Calculated properties

Mg2La3C (space group P2/m); SevenNet-0 (machine-learned potential); average volume per atom 28.4 Å3/atom
HfZr2Se3S3 (space group Cm); r2SCAN+D3(BJ); average volume per atom 24.1 Å3/atom
WO3 (space group P6322); r²SCAN; average volume per atom 11.9 Å3/atom; vs lab value: WO3 (P21/c): volume = 13.24 Å³/atom (diffraction)
Ga4SiO8 (space group C2/m); GGA-PBEsol; average volume per atom 10.5 Å3/atom
Sc5PSe4 (space group I4/m); PET-OMAD-S (machine-learned potential); average volume per atom 19.4 Å3/atom
MgNiPd3Ag4 intermetallic (space group Imm2); GGA-PBEsol; average volume per atom 15.2 Å3/atom
manganese aluminum telluride MnAlTe4 (space group P2/m); rev-vdW-DF2; average volume per atom 26.3 Å3/atom
ruthenium oxide Ru2O5 (space group C2/m); MACE-MPA-0 (machine-learned potential); average volume per atom 13.4 Å3/atom
Fe4Pt3Pd intermetallic (space group P-1); EAM (force field); average volume per atom 12.9 Å3/atom
Bi3Sc5O4S8 (space group Imm2); rev-vdW-DF2; average volume per atom 19.0 Å3/atom
Ba2Au6AgZn (space group C2/m); LDA; average volume per atom 23.9 Å3/atom
Heusler AlNi2Sc; GGA-PBEsol; average volume per atom 13.4 Å3/atom
La4Y4Sn3GeO2 (space group Amm2); r²SCAN; average volume per atom 26.4 Å3/atom
VRuNiGa intermetallic (space group I-4m2); r²SCAN; average volume per atom 12.7 Å3/atom
IrCoNi2Al4 intermetallic (space group I4mm); PET-OMat-S (machine-learned potential); average volume per atom 12.5 Å3/atom
Co2PtNi3 (space group Amm2); EAM (force field); average volume per atom 11.4 Å3/atom
M'-TaYO4; GGA-PBEsol; average volume per atom 12.1 Å3/atom; vs lab value: volume = 12.21 Å³/atom (diffraction)
LaCu2GaSn (space group P4/nmm); GGA-PBEsol; average volume per atom 19.3 Å3/atom
CuGe2As3 (space group Imm2); r2SCAN+SOC; average volume per atom 22.0 Å3/atom
Ba3SiI2 (space group Fddd); HSE; average volume per atom 44.7 Å3/atom; vs lab value: volume = 43.50 Å³/atom (diffraction)
Mg2Hf2SbAs (space group Cmcm); GGA-PBEsol; average volume per atom 21.1 Å3/atom
platinum nickel silicide PtNiSi (space group P4/nmm); r²SCAN; average volume per atom 12.6 Å3/atom
Ba4Cu4P2SbAs (space group Imm2); GGA-PBEsol; average volume per atom 24.5 Å3/atom
delafossite AlAgO2 (space group R-3m); r²SCAN; average volume per atom 11.0 Å3/atom; vs lab value: AlAgO2 (P63/mmc): volume = 11.09 Å³/atom (diffraction)
SrCaZnAs2 (space group Cmc21); PET-MAD-S 1.6 (machine-learned potential); average volume per atom 25.0 Å3/atom
lead tin oxide PbSnO3 (space group R3c); LDA; average volume per atom 13.1 Å3/atom; vs lab value: PbSnO3 (Fd-3m): volume = 15.39 Å³/atom (diffraction)
L12 Pt3Fe (space group Pm-3m); SevenNet-l3i5 (machine-learned potential); average volume per atom 14.8 Å3/atom; vs lab value: volume = 14.42 Å³/atom (diffraction)
CdZn2Mg3S3Se3 (space group Cm); PET-OMAD-S (machine-learned potential); average volume per atom 23.4 Å3/atom
Sn2SiTe3S (space group Cm); PET-OMat-S (machine-learned potential); average volume per atom 36.6 Å3/atom
SnK2SeTe (space group P2_1/m); HSE; average volume per atom 39.9 Å3/atom
Pb2SiGeO6 (space group Fm-3m); vdW-DF; average volume per atom 11.8 Å3/atom
V2In (space group I4/mmm); PET-OMat-S (machine-learned potential); average volume per atom 16.3 Å3/atom